Calculated properties

Calculations on O_i in orthorhombic bismuth metasilicate (No. 36) (at the defect's most favorable μ limit) with r2SCAN with HSE06 band edges (remark: further charges may be stable) yield a formation energy in the +3 charge state with the Fermi level at the valence band maximum of 0.72 eV.
With r2SCAN+SOC, we obtain for free holes in ordered MgTe0.8Se0.2 (No. 156) a maximum PF/τ at 300 K of 3.6 ×10¹⁰ W/(m K² s), a maximum PF/τ at 600 K of 11 ×10¹⁰ W/(m K² s) and a maximum PF/τ at 900 K of 22 ×10¹⁰ W/(m K² s).
Calculations on VCr4Ga (No. 12) with r2SCAN+SOC yield an anisotropy constant K of 0.081 MJ/m³ and a magnetic anisotropy energy (MAE) of 0.0081 meV per magnetic atom.
With r2SCAN+U, we obtain for MgCoMn3O8 (No. 8) a saturation magnetization of 0.50 T.
Calculations on Mg8Ni2Ir (No. 12) with r²SCAN yield an unsigned quadrupole coupling constant (QCC) of Ir of 161 MHz and a highest ν_NQR(Ir) of 83.5 MHz.
Calculations on Ba2RhIrSi2 (P-4m2) with r2SCAN+rVV10 yield a magnetic moment per atom of 0.00 μB/atom.
Calculations on the rhombohedral BaTiO3(11-20)/rhombohedral Bi2Te3(0001) heterojunction with r2SCAN+rVV10 with HSE06 band edges yield a valence band discontinuity ΔEv (positive if higher in BaTiO3) of -2.12 eV and a conduction band discontinuity ΔEc (positive if higher in BaTiO3) of 1.46 eV.
Calculations on Nb_Zr in zirconium fluoride (ZrF4) (No. 14) with r2SCAN with HSE06 band edges yield a classical barrier ΔEb for non-radiative hole capture in the 0 charge state of 3.11 eV.
With r2SCAN+SOC, we obtain for NbSeCl3 (No. 13) (remark: The undoped crystal's own electrons and holes change the coefficient by 10 μV/K or more up to 10¹⁹ per cm³ at 900 K, and the second set's often at heavier doping and lower temperature too. Those values hang on the gap, and on giving electrons and holes the same relaxation time. r2SCAN usually makes a gap too narrow. HSE06 gives these bands a gap of 1.81 eV) a Seebeck coefficient S of the undoped material at 600 K of -91 uV/K and a Seebeck coefficient S of the undoped material at 900 K of -86 uV/K.
Calculations on Y3Co2Pt (P4/mmm) with r2SCAN+SOC yield an orbital moment μL of Pt with magnetisation parallel to [110] of 0.017 μB and an orbital moment μL of Co with magnetisation parallel to [110] of 0.058 μB.
With G₀W₀@PBE, we obtain for PrLuSe3 (No. 63) (using the r2SCAN-rVV10 relaxed structure) (remark: 4f levels left out) a calculated energy gap of 1.33 eV. In the lab, it shows an optical gap of 1.56 eV (at an unstated temperature, by diffuse reflectance).
With r²SCAN, we obtain for Sc8Cu2Al (No. 12) an average net Bader charge per Sc atom of 0.77 e.
Calculations on free holes in GeAs4Se7 (No. 164) with HSE06+SOC yield a maximum PF/τ at 300 K of 18 ×10¹⁰ W/(m K² s), a maximum PF/τ at 600 K of 28 ×10¹⁰ W/(m K² s) and a maximum PF/τ at 900 K of 38 ×10¹⁰ W/(m K² s).
Calculations on W_Ta in NaTa3O8 (No. 72) (crystallographic position 8j, x/a = 0.24, y/b = 0.26, z/c = 0) with r2SCAN with HSE06 band edges yield a transition level ε(0/+1) measured from the VBM of 3.40 eV, a donor ionization energy (0/+1) of 0.84 eV, an acceptor ionization energy (-1/0) of 4.04 eV and a transition level ε(-1/0) measured down from the CBM of 0.20 eV.
With r2SCAN with HSE06 band edges, we obtain for the Y2Au–AlAs(110) interface (remark: this method failed its lab check) an electron injection barrier of 0.49 eV.
With r2SCAN+rVV10, we obtain for RbOsCl2F6 (Pmmn) a main component Vzz of the EFG tensor at Os of -1.52 ×10²¹ V/m² and an electric field gradient asymmetry η at the osmium nucleus of 0.94.
With r2SCAN+rVV10 and r2SCAN, we obtain for Ag2CdSnSe2S2 (No. 42) a m_pol (holes) of 0.45 m_e.
With r2SCAN+SOC, we obtain for TiNbNi2Si4 (No. 99) an anisotropy constant K of 0.10 MJ/m³ and a magnetic anisotropy energy (MAE) of 0.023 meV per magnetic atom.
With r2SCAN+rVV10, we obtain for K3Sc2NpSe6 (No. 12) a closest Sc–Se contact distance of 2.76 Å, a closest Np–Se contact distance of 2.91 Å and a closest K–Se contact distance of 3.17 Å.
Calculations on Gd_Y in YCuSe2 (No. 10) (Wyckoff position 1a at (0, 0, 0), chemical potentials most favourable to the defect) with r2SCAN with HSE06 band edges yield a defect formation energy at mid-gap of 0.03 eV.
With r²SCAN, we obtain for La7YCo3 (No. 156) a main component Vzz of the EFG tensor at Y of 0.66 ×10²¹ V/m², an electric field gradient asymmetry η at the yttrium nucleus of 0.00, a main component Vzz of the EFG tensor at Co of -1.99 ×10²¹ V/m², an electric field gradient asymmetry η at the cobalt nucleus of 0.17, an unsigned quadrupole coupling constant (QCC) of Co of 20.2 MHz and a highest ν_NQR(Co) of 4.33 MHz.
Calculations on Sr3FeSn2O9 (No. 164) with r²SCAN yield a spin-wave stiffness of 189 meV Å² and an exchange stiffness coefficient of 1.6 pJ/m.
Calculations on α-B2O3 (P3121) with r²SCAN yield an electron polaron effective mass of 4.5 m_e.
Calculations on YScGe2O7 (C2) (at 300 K) with r²SCAN yield a four-phonon share of heat-carrying phonon scattering in per cent of 25 and a percent of lattice heat conduction due to interband phonon tunneling of 14.
With r²SCAN, we obtain for ordered MgSe0.5S0.5 (No. 122) a n (E ⊥ c) of 2.004.
Calculations on the 197Au Mössbauer spectrum of Mg8Au (I4/mmm) with r²SCAN yield an Au quadrupole splitting of 0.62 mm/s, a main component Vzz of the EFG tensor at Au of 5.86 ×10²¹ V/m² and an electric field gradient asymmetry η at the gold nucleus of 0.00.
Calculations on tI32-BaGe3 with r²SCAN yield a visible light transmittance of a 10 nm film of 23 %.
Calculations on LaAu4Sn6 (I-42m) with r²SCAN yield an unsigned quadrupole coupling constant (QCC) of Au of 74.2 MHz and a highest ν_NQR(Au) of 37.7 MHz.
With r²SCAN, we obtain for the 193Ir Mössbauer spectrum of WIrZn (P4/nmm) an Ir quadrupole splitting of 1.16 mm/s, a main component Vzz of the EFG tensor at Ir of 7.50 ×10²¹ V/m² and an electric field gradient asymmetry η at the iridium nucleus of 0.00.
With HSE06+SOC, we obtain for BaMg5Sb4 (P-3m1) an electrical conductivity per relaxation time σ/τ of the undoped material at 300 K of 6.7e-06 ×10¹⁸ per Ω m s.
Calculations on La12GeSi5 (Immm) with r²SCAN yield a main component Vzz of the EFG tensor at Ge of 7.58 ×10²¹ V/m², an electric field gradient asymmetry η at the germanium nucleus of 0.40, an unsigned quadrupole coupling constant (QCC) of Ge of 35.9 MHz and a highest ν_NQR(Ge) of 5.91 MHz.
Calculations on In_i in wolframite indium tantalate (at the defect's most favorable μ limit) with r2SCAN with HSE06 band edges (remark: further charges may be stable) yield a defect formation energy at mid-gap of 1.48 eV.